{"compound": "Hf3W2Ti3Si8", "space_group": "Pm, no. 6", "system": "Ga incorporated on the Si sublattice (site 8 of 8), sublattice concentration 1/16", "method": "DFT (r2SCAN)", "remark": "doubtful: the cells may differ in a second way, such as a distortion that only some of them made, so their differences needn't come from the stated change", "electronic density of states near the Fermi level (within about 0.4 eV) [states/eV per atom]": 0.433}
{"compound": "MnZnF4", "space_group": "P21/c", "system": "(010) surface, 7.2 Å film", "method": "SOGGA", "remark": "not the ground state", "E_vac − E_CBM [eV]": 4.4}
{"compound": "Ge3PO4F3", "space_group": "P1, no. 1", "system": "S incorporated on the O sublattice (site 3 of 4), 12.5% S-doped", "method": "HISS", "computed maximum bandgap in the neighbourhood of the Fermi energy [eV]": 5.185, "computed energy gap between occupied and unoccupied states [eV]": 5.185}
{"compound": "V4Mo (0001) surface", "space_group": "R-3m, no. 166", "system": "13.0 Å slab", "method": "hybrid DFT (HSE06)", "remark": "doubtful: it includes the strain energy of another functional's geometry", "specific surface energy [J/m2]": 3.2}
{"compound": "Mg3RhAl3Si2", "space_group": "P31m, no. 157", "method": "LAK", "electronic density of states near the Fermi level (within about 0.4 eV) [states/eV per atom]": 0.315}
{"compound": "W2Ir5Pt", "space_group": "Amm2, no. 38", "system": "Ag incorporated on the Ir sublattice (site 2 of 3), sublattice concentration 1/20", "method": "hybrid DFT (HSE06)", "energy of substitution [eV]": 2.2}
{"compound": "Ca5GaGe2", "space_group": "I4/mcm, no. 140", "method": "r2SCAN+SOC", "remark": "doubtful: the average over energy may be far from the value at the Fermi level itself, and can even change the other way", "electronic density of states near the Fermi level (within about 0.4 eV) [states/eV per atom]": 0.596}
{"compound": "B19 VPt", "method": "HSEsol", "computed VBM–CBM gap [eV]": 0.0}
{"compound": "Sr3Pd4Sb4", "space_group": "Immm, no. 71", "system": "neutral missing Sr atom (12-fold site), 33-atom supercell", "method": "r2SCAN+SOC", "electronic density of states near the Fermi level (within about 0.4 eV) [states/eV per atom]": 0.485}
{"compound": "Ga4Se3S", "space_group": "Pmc21", "method": "rVV10", "lowest ω_opt(Γ) (< 0 if imaginary) [1/cm]": 18.23}
{"compound": "NaY2AgSe4", "space_group": "P2/m, no. 10", "system": "neutral Ag on the Y site (site 1 of 2), 32-atom cell, chemical potentials of the pure elements", "method": "DFT (r2SCAN)", "defect formation enthalpy ΔH_f [eV]": 6.2}
{"compound": "AlB2-type UB2", "system": "Nb incorporated on the U sublattice, sublattice concentration 1/12", "method": "r2SCAN-L", "remark": "doubtful: it includes the strain energy of another functional's geometry", "energy of substitution [eV]": 0.4}
{"compound": "C15 ZrCo2", "space_group": "Fd-3m", "system": "Y substituting for Zr, 1 in 8", "method": "TM", "remark": "doubtful: it includes the strain energy of another functional's geometry", "energy of substitution [eV]": 0.8}
{"compound": "BaVNiAsP", "space_group": "C2221, no. 20", "method": "DFT (PBEsol)", "electronic density of states near the Fermi level (within about 0.4 eV) [states/eV per atom]": 0.550, "DOS spin polarization near E_F [%]": 34.16, "maximum site-projected spin moment [Bohr magnetons]": 1.019, "mixing energy relative to BaVNiP2 and BaVNiAs2 in the I-4m2 structure [meV atom⁻¹]": 2.550}
{"compound": "CaBiO3", "space_group": "R-3, no. 148", "method": "DFT (PBEsol)", "Hill-averaged shear modulus G_H [GPa]": 53.79, "VRH Young's modulus [GPa]": 139.0, "c11 [GPa]": 208.4, "c12 [GPa]": 96.23, "c13 [GPa]": 70.85, "c33 [GPa]": 139.5}
{"compound": "SrLa2", "space_group": "I4/mmm, no. 139", "method": "DFT (r2SCAN)", "computed VBM–CBM gap [eV]": 0.0}
{"compound": "NbTi5C6", "space_group": "P-3m1, no. 164", "system": "W incorporated on the Ti sublattice (site 1 of 3), sublattice concentration 1/20", "method": "DFT (r2SCAN)", "lattice parameter along the a axis [angstrom]": 3.081, "c lattice constant [angstrom]": 15.08, "avg. dopant–NN distance (6 neighbors) [angstrom]": 2.158, "ΔV/V (per-atom volumes) [%]": -0.067}
{"compound": "W4SnS10", "space_group": "Cm, no. 8", "system": "atomically thin sheet, number of layers: 1", "method": "r2SCAN+rVV10", "valence band maximum below the vacuum level [eV]": 5.7}
{"compound": "AlB2-type WB2", "space_group": "P6/mmm, no. 191", "experiment": "WB2 (P63/mmc): band gap 0 eV (metallic, no gap)", "method": "DFT (r2SCAN)", "computed VBM–CBM gap [eV]": 0.0}
{"compound": "monoclinic MgWO4", "experiment": "optical gap 4.17 eV (at an unstated temperature, by ultraviolet–visible spectroscopy, on a sample made by solid-state reaction)", "method": "HSEsol", "computed maximum bandgap in the neighbourhood of the Fermi energy [eV]": 4.905, "computed energy gap between occupied and unoccupied states [eV]": 4.905}
{"compound": "Mg2NbPd3", "space_group": "P4/mmm", "method": "PET-MAD-S 1.6 (machine-learned potential)", "lowest ω_opt(Γ) (< 0 if imaginary) [1/cm]": 80.18}
{"compound": "Mg6SSe5 (010) surface", "space_group": "C2/m, no. 12", "system": "11.5 Å slab", "method": "DFT (PBEsol)", "valence band maximum below the vacuum level [eV]": 5.0}
{"compound": "Mn4Co3Ni", "space_group": "P4/mmm", "system": "(110) surface, 6.0 Å film", "method": "hybrid DFT (HSE06)", "computed VBM–CBM gap [eV]": 0.0}
{"compound": "Y8GeAs3Te3", "space_group": "R-3m, no. 166", "system": "neutral missing Y atom (6-fold site), 30-atom supercell", "method": "DFT (PBEsol)", "electronic density of states near the Fermi level (within about 0.4 eV) [states/eV per atom]": 0.405}